In the lab, ZnTe (F-43m) shows a volume of 28.22 Å³/atom (diffraction). With AM05, we obtain for hexagonal zinc telluride [P63/mmc, No. 194] a volume per atom of 22.9 Å³ per atom.
With r2SCAN, we obtain for Co2PtNi8 [C2/m] an a of 12.82 angstrom, a length of lattice vector b of 3.510 angstrom, a lattice constant c of 5.587 angstrom, a density ρ of 10.69 g cm⁻³, a ⟨dNN⟩ of 2.440 angstrom and an angle β between the conventional lattice vectors a and c of 104.8 °.
Calculations on C11H7N [P21] (+2.25% biaxial strain in the (001) plane, other dimensions held) with HSE06+D3(BJ) yield a computed Eg^dir of 3.523 eV and a directionally averaged hole effective mass (harmonic mean) of 2.786 m_e.
Calculations on orthorhombic Au2Cr [Pnma, No. 62] with MACE-MPA-0 (machine-learned potential) (remark: not the ground state) yield a ΔHf of 0.12 eV atom⁻¹.
Calculations on ScCd3AlO6 [R3m] with PBEsol yield a me* of 0.24 m_e.
Calculations on rhombohedral Ge4P5N3 [R3, No. 146] with HSE06 (remark: doubtful: it includes the strain energy of another functional's geometry) yield a ΔHf of 0.32 eV atom⁻¹.
Calculations on rhombohedral RhFeLa2O6 [R-3, No. 148] with PBEsol+SOC yield a magnetic moment per atom of 0.50 μB/atom.
Calculations on MgCd2Se3 [P3m1] with HSE06@PBE yield a computed Eg^dir of 1.871 eV.
Calculations on TaNbCo3Cu [R3m] with MACE-MPA-0 (machine-learned potential) yield an elastic constant C44 of 63.40 GPa, a ν_VRH of 0.347, a polycrystalline longitudinal sound velocity of 5.494 km/s, a vt (polycrystal) of 2.656 km/s and a θD from the mean sound velocity of 379.1 K.
Calculations on CaLaPd2As2 [P-3m1] (-2.25% biaxial strain in the (0001) plane) with HSE06 yield a computed band gap of 0.00 eV.
Calculations on cubic indium germanate [Fd-3m, No. 227] ((111) biaxial strain, ε = -0.75%) with PBEsol yield a directionally averaged hole effective mass (harmonic mean) of 1.815 m_e, a strain energy of 1.194 meV atom⁻¹ and a mean in-plane normal stress in the tension-positive convention of -2.216 GPa.
With r2SCAN+rVV10, we obtain for trigonal Sn3Si3C4Ge2 [P3m1, No. 156] (4 GPa) a volume per atom of 16.0 Å³ per atom.
Calculations on rhombohedral calcium hexafluorosilicate [R-3, No. 148] (+2% axial strain along [0001] at fixed cross-section) with r2SCAN (remark: doubtful: it relaxed to a cell whose proportions differ from the given one's by over 8%) yield a median optical transition energy of 18.23 eV, a strain energy of 0.262 meV atom⁻¹ and a uniaxial stress (+ tensile, − compressive) of 1.137 GPa.
Calculations on tetragonal Co5Cr [P4/mmm, No. 123] with PBEsol yield a magnetic moment per atom of 1.08 μB/atom.
Calculations on tetragonal MnLi2Cl4 [I-42m, No. 121] (magnetic configuration: parallel) with PBEsol+U yield a magnetic moment per atom of 0.71 μB/atom.
Calculations on W2Ru3Ni [Cm] (+2.4% biaxial strain in the (100) plane) with r2SCAN yield a density of states within about 0.2 eV of the Fermi energy of 1.039 states/eV per atom, a strain energy of 20.92 meV atom⁻¹ and a mean in-plane normal stress in the tension-positive convention of 9.847 GPa.
With HSE06, we obtain for tetragonal Na2I3BrF2 [I4mm, No. 107] a computed band gap of 1.78 eV.
Calculations on cubic Zn4Pt4RhIr3Sc4 [P-43m, No. 215] with MACE-MPA-0 (machine-learned potential) yield a volume per atom of 15.6 Å³ per atom.
As measured, MnO2 (P42/mnm) has a band gap of 0.26 eV (β). Calculations on β-manganese dioxide with HSE06 yield a computed band gap of 1.81 eV.
Calculations on tetragonal Ru4YSi6 [I-42m, No. 121] with r2SCAN yield a ΔHf of -0.58 eV atom⁻¹.
In the lab, GaS (hexagonal, P63/mmc) shows a density of 3.75 g/cm³. With PBEsol, we obtain for GaS [Pnnm] (started as Pnnm) a density ρ of 4.217 g cm⁻³.
With MS-PBEl, we obtain for Ba2ScAuO6 [Fm-3m] (remark: doubtful) a me* of 0.54 m_e.
Calculations on triclinic C8H5ClN4 [P-1, No. 2] (3 GPa) with r2SCAN+D3(BJ) (remark: without LO-TO splitting) yield an ω_max(Γ) of 3242 cm⁻¹.
With r2SCAN, we obtain for orthorhombic CdSiAsN [I212121, No. 24] a ΔHf of -0.29 eV atom⁻¹.